{"compound": "LaCrGe3", "space_group": "P63/mmc, #194", "system": "biaxially strained by -1.5% in the (10-10) plane", "experiment": "unstrained LaCrGe3 (hexagonal BaNiO3-type, P63/mmc): ordered moment = 1.22 μB (for Cr, neutron diffraction)", "method": "DFT (LDA)", "density of states within about 0.2 eV of the Fermi level [states/eV per atom]": 0.489, "spin polarisation near the Fermi level [%]": -5.69, "largest spin moment on one atom [μB]": 1.216}
{"compound": "Cu", "method": "DFT-PBE", "density of states within about 0.2 eV of the Fermi level [states/eV per atom]": 0.295, "mean Fermi velocity [10⁵ m/s]": 11.18}
{"compound": "ordered NiSe0.5S0.5", "space_group": "P-6m2, #187", "system": "under uniaxial strain of +3% in the [1-100] direction, other dimensions fixed", "method": "DFT-PBE", "density of states within about 0.2 eV of the Fermi level [states/eV per atom]": 0.692, "mean Fermi velocity [10⁵ m/s]": 3.454, "energy relative to the unstrained cell [meV/atom]": 6.018, "uniaxial stress, positive in tension [GPa]": 4.173}
{"compound": "HfTiCSi", "space_group": "R3m", "system": "+4.5% biaxial strain in the (0001) plane", "method": "DFT (r2SCAN)", "density of states within about 0.2 eV of the Fermi level [states/eV per atom]": 0.434, "mean Fermi velocity [10⁵ m/s]": 4.555, "mean in-plane stress, positive in tension [GPa]": 10.02}